Simulation summary

With r²SCAN+U, we obtain for trigonal Cr₂CuLiO₄ (P3̄m1, trigonal) a magnetic moment per atom of 0.00 μB/atom.

With r²SCAN, we obtain for trigonal Ru₃Mo₃H₄ (P3m1, trigonal) a bulk modulus B_0 of 292 GPa.

Calculations on cubic perovskite HgCsF₃ with HSE yield a V/N of 19.6 A^3/atom. In experiments on it, the volume is 19.09 Å³/atom (diffraction).

Calculations on triclinic MnLiH₂F₆ (P1̄, triclinic) with r²SCAN+rVV10 yield a heat of formation of -2.46 eV per atom.

With r²SCAN+U, we obtain for monoclinic NiBiO₃ (Pm, monoclinic) a magnetic moment per atom of 0.00 μB/atom.

Calculations on hexagonal Tl₇NbSe₂ (P6̄m2, hexagonal) with r²SCAN yield a magnetic moment per atom of 0.00 μB/atom.

With GGA-PBE, we obtain for cubic CoMn₃Si (P2₁3, cubic) a mass per unit volume of 7.31 g/cm³, a ΔE vs. competing phases of 49 meV per atom, a cohesive energy of 4.50 eV per atom and a DOS at E_F of 0.98 per eV per atom.

Calculations on Na2O (Fm-3m) with r²SCAN+rVV10 yield a V/N of 13.7 A^3/atom. In experiments on it, the volume is 14.25 Å³/atom (diffraction).